{"formula": "MoNbW8", "sg": "P-1", "case": "biaxially strained by -4.5% in the (001) plane", "xc": "MN15-L", "calculated E_gap [eV]": 0.00}
{"formula": "In3PAsSb", "sg": "C222", "xc": "CAM-B3LYP", "calculated E_gap [eV]": 2.40}
{"formula": "InScS2", "sg": "R-3m", "case": "biaxially strained by -1% in the (0001) plane", "xc": "MS2", "calculated E_gap [eV]": 0.40}
{"formula": "TiMoGeC3", "sg": "P3m1", "xc": "r²SCAN", "calculated E_gap [eV]": 0.00}
{"formula": "fergusonite lanthanum niobate", "sg": "C2/c", "case": "+2% biaxial strain parallel to (010), zero out-of-plane strain", "lab value": "unstrained LaNbO4 (monoclinic fergusonite, C2/c): band gap = 4.35 eV (powder, UV-vis diffuse reflectance)", "xc": "r²SCANh", "calculated E_gap [eV]": 5.16}
{"formula": "Cs6Te2SeS", "sg": "P3", "case": "lattice fixed to that of Fr6Te2SeS", "xc": "HSE", "calculated E_gap [eV]": 2.56}
{"formula": "Ca3Al4Zn2", "sg": "P-62m", "xc": "HISS", "calculated E_gap [eV]": 0.00}
{"formula": "Fr2KInH2F4", "sg": "I4/mmm", "case": "on the lattice of Fr2KBiH2F4", "xc": "DD-r²SCANH+SOC", "calculated E_gap [eV]": 8.30}
{"formula": "MgO", "sg": "P3m1", "lab value": "MgO (Fm-3m): band gap = 7.6 eV", "xc": "r²SCAN", "calculated E_gap [eV]": 4.28}
{"formula": "Al4AsSe3", "sg": "I4/mmm", "case": "lattice fixed to that of Al4AsS3", "xc": "HSE", "calculated E_gap [eV]": 0.00}
{"formula": "CaNaAs", "sg": "F-43m", "xc": "evGW0@r²SCAN", "calculated E_gap [eV]": 2.77}
{"formula": "CoNi3Pt2", "sg": "P3m1", "xc": "PBEsol+SOC", "calculated E_gap [eV]": 0.00}
{"formula": "SnBaSc2O6", "sg": "R3", "xc": "HISS+SOC", "calculated E_gap [eV]": 5.46}
{"formula": "LiInMn2Sn2", "sg": "Imma", "xc": "HSE12s", "calculated E_gap [eV]": 0.00}
{"formula": "Al4P3As", "sg": "Amm2", "case": "biaxially strained by -3% in the (010) plane", "xc": "SCAN0", "calculated E_gap [eV]": 2.52}
{"formula": "Sc3Mn2Zn", "sg": "P4/mmm", "xc": "AM05", "calculated E_gap [eV]": 0.00}
{"formula": "AlCoRuMn", "sg": "F-43m", "xc": "PBEsol+DMFT", "calculated E_gap [eV]": 0.00}
{"formula": "Ag2ZnSiS4", "sg": "Pmn21", "case": "-2% biaxial strain in the (001) plane", "lab value": "unstrained Ag2ZnSiS4 (Pc): optical gap = 3.28 eV", "xc": "HSE", "calculated E_gap [eV]": 2.60}
{"formula": "Ge3Si5", "sg": "R3m", "xc": "HSE", "calculated E_gap [eV]": 0.95}
{"formula": "scandium tantalate (ScTaO4)", "sg": "C2/c", "xc": "optB88-vdW", "calculated E_gap [eV]": 3.78}
{"formula": "Sr3Ba3S2Se4", "sg": "C2", "xc": "HLE17", "calculated E_gap [eV]": 3.06}
{"formula": "stannite SnHgCu2Se4", "sg": "I-42m", "lab value": "band gap = 0.17 eV (tetragonal)", "xc": "HISS", "calculated E_gap [eV]": 0.80}
{"formula": "PdCs2F3Cl", "sg": "Amm2", "xc": "PBEsol+SOC", "calculated E_gap [eV]": 1.76}
{"formula": "SnZnCs2Te4", "sg": "I-42m", "xc": "DD-r²SCANH", "calculated E_gap [eV]": 2.13}